* monoclinic Pb4Al4Sc3Y (space group Cm): HSE theoretical VBM–CBM gap 0.00 eV
* monoclinic ordered Ba2ZnSb1.5P0.5 (space group Cm): PBE0-1/3 theoretical VBM–CBM gap 1.95 eV
* hexagonal Zn6ZrY (space group P-6m2): HSE theoretical VBM–CBM gap 0.00 eV
* hexagonal ordered Mo0.25W0.75S2 (space group P-6m2): r2SCAN+rVV10 theoretical VBM–CBM gap 1.39 eV; vs experiment: Mo0.25W0.75S2 (alloy, P63/mmc): optical gap 1.9 eV (1 layer, reflectance contrast at room temperature)
* rhombohedral Ga5N2AsSb2 (space group R3m): GGA-PBEsol theoretical VBM–CBM gap 0.00 eV
* tetragonal PbZrHf (space group P4/nmm): r2SCAN+SOC theoretical VBM–CBM gap 0.00 eV
* orthorhombic Pt5Ti (space group Cmmm): HSE theoretical VBM–CBM gap 0.00 eV
* orthorhombic PdBaSiGe2 (space group Fmm2): HSE12+SOC theoretical VBM–CBM gap 0.00 eV